{"formula": "trigonal Al2 B1 Ga1 Sb4", "sg": "P3m1", "xc": "DFT-PBEsol", "volume per atom [Å³ per atom]": 26.2}
{"formula": "hexagonal Ga1 P1", "sg": "P6₃/mmc", "experimental value": "Ga1 P1 (F-43m): volume 20.24 Å³/atom (diffraction)", "xc": "optB88-vdW", "volume per atom [Å³ per atom]": 24.9}
{"formula": "rhombohedral O6 Sn1 Ti1 Zn2", "sg": "R3", "xc": "SevenNet-0 (machine-learned potential)", "volume per atom [Å³ per atom]": 11.3}
{"formula": "trigonal Li2 O4 Si1 Sr1", "sg": "P3₁21", "xc": "PET-OMat-S (machine-learned potential)", "volume per atom [Å³ per atom]": 11.6}
{"formula": "cubic Cu1 In2", "sg": "Fm3̄m", "case": "at 20 GPa", "xc": "optB88-vdW", "volume per atom [Å³ per atom]": 17.9}
{"formula": "orthorhombic Ge1 O6 Ti2", "sg": "C222", "xc": "DFT-PBEsol", "volume per atom [Å³ per atom]": 18.8}
{"formula": "GeSi8C3", "sg": "Cm", "case": "-1% uniaxial strain along [001]", "xc": "rev-vdW-DF2", "volume per atom [Å³ per atom]": 16.1}
{"formula": "InLiO", "sg": "P4/mmm", "xc": "SevenNet-l3i5 (machine-learned potential)", "volume per atom [Å³ per atom]": 13.5}
{"formula": "cubic SrFeO₃", "xc": "SevenNet-0 (machine-learned potential)", "volume per atom [Å³ per atom]": 12.0}
{"formula": "beta-SiC", "case": "+1% biaxial strain in the (111) plane", "experimental value": "unstrained SiC (F-43m): volume 10.35 Å³/atom (diffraction)", "xc": "DFT-PBEsol", "volume per atom [Å³ per atom]": 10.5}
{"formula": "rhombohedral Al1 Co1", "sg": "R3̄m", "case": "spins ferromagnetic", "xc": "DFT-PBEsol", "volume per atom [Å³ per atom]": 11.9}
{"formula": "orthorhombic Au1 Fe1 Ni2", "sg": "Pmma", "xc": "revPBE", "volume per atom [Å³ per atom]": 13.4}